Task: estimate the BEEF-vdW, with its ensemble's spread result for monoclinic potassium triborate (P21/c).
Answer: ΔHf -2.4 eV per atom
In experiments on K2B6O10 (phase not stated), the formation enthalpy is -1107.4 kcal/mol (polycrystal, 298 K, solution calorimetry).

Task: estimate the B3LYP result for sulvanite copper niobium selenide.
Answer: a 5.874 Å
In experiments on Cu3NbSe4 (P-43m), a = 5.654 Å (powder).

Q: What does r2SCAN give for B11 TiAu (P4/nmm)?
A: The a is 3.327 Å and the cell length c is 6.083 Å.
Experimentally, it has a = 3.335, c = 6.028 Å.

Q: What does rev-vdW-DF2 give for ZrGeO4 (I41/a)?
A: The bulk elastic modulus is 214 GPa.
In the lab, it shows a bulk modulus of 238 GPa (high-pressure angle-dispersive powder X-ray diffraction).